Calculated properties

RbLiCd3S4 in P3m1 was studied in r2SCAN meta-GGA, where its atomic volume equals 24.9 Å³/atom.
Tl2Ca(CO3)2 in P-6m2 was studied in optB86b-vdW, where its density ρ equals 4.41 g/cm³ and its E_hull (compound itself excluded from the hull) equals 69 meV per atom.
Ta2WCu2Si2 in I4/mmm was studied in DFT (PBE), where its density ρ equals 11.95 g/cm³, its E_hull (compound itself excluded from the hull) equals 82 meV per atom, its energy of cohesion equals 6.11 eV atom⁻¹ and its electronic density of states at the Fermi level N(E_F) equals 0.17 per eV per atom.
Gd2Th5O13 in P1 was studied in r2SCAN meta-GGA, where its calculated bandgap equals 4.12 eV.
Hg3MnS2F6 in P-3m1 was studied in r2SCAN+U+rVV10, where its atomic volume equals 17.7 Å³/atom.
Ba2CdBi2 in Ibam was studied in DFT (PBEsol), where its atomic volume equals 38.5 Å³/atom.
Tl2HgO2 in C2/m was studied in r2SCAN+rVV10, where its density ρ equals 10.22 g/cm³, its E_hull (compound itself excluded from the hull) equals 36 meV per atom and its energy of cohesion equals 2.83 eV atom⁻¹.
Within r2SCAN+U, ZnCo7O8 in P3m1 is found to have a magnetic moment of 0.19 Bohr magnetons per atom.
Within r2SCAN+rVV10, Cs3Ag3Bi2 in Cmcm is found to have an atomic volume of 38.5 Å³/atom.
Within r2SCAN+U, BeFeGaO4 in P21/m is found to have a density ρ of 4.10 g/cm³ and an E_hull (compound itself excluded from the hull) of 100 meV per atom.
NaScSn in Pnma was studied in r2SCAN meta-GGA, where its atomic volume equals 27.6 Å³/atom.
Within r2SCAN meta-GGA, CoPt2Cu in P4/mmm is found to have a magnetic moment of 0.00 Bohr magnetons per atom.
ZrBr in C2/m was studied in DFT (PBE), where its largest atomic magnetic moment equals 0.17 μB, its spontaneous magnetization equals 0.03 T, its magnitude of the spin polarization at the Fermi level equals 20 % and its energy of the lowest non-ferromagnetic order relative to the ferromagnetic state equals -1 meV per magnetic atom.
K2CrS2 in Ibam was studied in r2SCAN meta-GGA, where its density ρ equals 2.41 g/cm³ and its energy of cohesion equals 3.37 eV atom⁻¹.
Experiment gives Li2CuO2 (Immm) a saturation moment per atom of 0.198 μB (single crystal, in a saturating field, 1.45 K, pulsed-field magnetization to 60 T). Within PBE+D3, Li2CuO2 in Immm is found to have a magnetic moment of 0.00 Bohr magnetons per atom.
LaIr2BeSi in P4/nmm was studied in DFT (PBE), where its magnetic moment equals 0.00 Bohr magnetons per atom.
Within DFT (PBE), RbBiF6 in R-3 is found to have a ΔH_f of -2.21 eV atom⁻¹.
Zr2BS MAX phase (NM calculation) was studied in r2SCAN meta-GGA, where its atomic volume equals 16.5 Å³/atom.
Cs2Tl5SbF10 in P4mm was studied in r2SCAN+rVV10, where its ΔH_f equals -2.27 eV atom⁻¹.
Within r2SCAN meta-GGA, UWB4 in Cmmm is found to have a density ρ of 12.17 g/cm³, an E_hull (compound itself excluded from the hull) of -17 meV per atom, an energy of cohesion of 6.91 eV atom⁻¹ and an electronic density of states at the Fermi level N(E_F) of 0.38 per eV per atom.
rutile RuO2 was studied in PBEsol+DMFT at 600 K, where its magnetic-ion share of the DMFT DOS at the gap edge where that share is smaller (0 if gapless or if a wide band sets the gap) equals 0.0 %.
KLu(SO4)2 in R-3 was studied in r2SCAN meta-GGA, where its atomic volume equals 14.2 Å³/atom.
HgO in I41/acd was studied in r2SCAN+rVV10, where its magnetic moment equals 0.00 Bohr magnetons per atom.
Within r2SCAN+rVV10, NaBiO2 in P42mc is found to have a ΔH_f of -1.46 eV atom⁻¹.